compound, space group, functional, mean atomic volume [Å³ per atom], observed
Ta₄W₃Pd, Pmmm, r²SCAN, 16.7, -
C9H14O5, P21, r2SCAN+rVV10, 8.4, -
YFe₄P₂, P4₂/mnm, r²SCAN, 13.9, -
EuPtGe, P2₁3, r²SCAN, 23.2, volume = 23.38 Å³/atom (diffraction)
Tl₂FeSbF₆, P2₁/m, r2SCAN+U+rVV10, 17.3, -
LaAgSe₂, Cc, r2SCAN+rVV10, 27.7, -
PaPd₆Tl, P4/mmm, r²SCAN, 17.1, -
K₅SrTaP₄, Cc, r2SCAN+rVV10, 30.7, -
NiRh₄Ir₇, P1̄, r²SCAN, 13.8, -
Fr6PbF8, R-3, r²SCAN, 27.0, -
ZnP, Pbca, r²SCAN, 17.2, -
CoSbO₂Br, P2₁/m, r2SCAN+U+rVV10, 16.8, -
BiGaCrO₅, C2/c, r2SCAN+U, 12.1, -
Cr2Rh3Zn, Pmmm, r²SCAN, 13.5, -
K₃Sr₂TcO₆, C2/m, r²SCAN, 16.1, -
CsH₂I, Pmmn, r2SCAN+rVV10, 30.1, -